DFT results

| formula | space group | case | theory | result | experimental value |
|---|---|---|---|---|---|
| α-cristobalite silicon(IV) oxide | - | - | BKS (force field) | volume 13.2 A^3/atom | volume = 14.35 Å³/atom (diffraction) |
| CrMnTe2 | Pmma | input cell: Pmc21, No. 26 | MACE-MPA-0 (machine-learned potential) | ΔE (vs. Pmma phase) 0.000 meV atom⁻¹ | - |